Simulation summary

Formula & Symmetry & Case & Theory & Volume [A^3/atom] & measured \\
\hline
InFeF6 & P-1 & -1.5% uniaxial strain along [11-20] & HSE06 & 14.7 & - \\
tetragonal Hf$_{4}$RhPd & #123 & - & PET-MAD-S 1.6 (machine-learned potential) & 19.0 & - \\
L21 TiPd$_{2}$In & - & - & HSE06 & 16.4 & - \\
tetragonal LiMgLaPd$_{2}$ & #119 & +1.6% axial strain in the [100] direction & PBEsol & 19.9 & - \\
orthorhombic InAl$_{3}$Sb$_{4}$ & #25 & - & HISS & 30.2 & - \\
tetragonal Ag$_{2}$CuAsTe$_{4}$ & #82 & - & PBEsol & 28.8 & - \\
HfSnO4 & Cmmm & - & LDA & 12.0 & - \\
In6P3As2Sb & Pmm2 & - & GFN1-xTB (tight binding) & 28.2 & - \\
cubic CsCdCl3 & Pm-3m & - & HSE06 & 29.6 & volume 28.12 Å³/atom (diffraction) \\
CsRbK4Te2H2 & I4/mmm & - & r2SCAN+D3(BJ)-ATM & 32.6 & - \\
monoclinic Rb$_{2}$SnMg$_{2}$Te$_{4}$ & #12 & - & r2SCAN & 36.6 & - \\
hexagonal Au$_{2}$B & #194 & - & PBEsol & 14.1 & - \\
KAg3SnSe4 & P-43m & - & r2SCAN & 32.2 & - \\
monoclinic K$_{2}$CaSnO$_{4}$ & #10 & - & mBEEF & 15.3 & - \\
WPd3 & I4/mmm & - & HSE06 & 14.6 & - \\
Ba4Pb3O10 & I4/mmm & - & MACE-MPA-0 (machine-learned potential) & 17.3 & - \\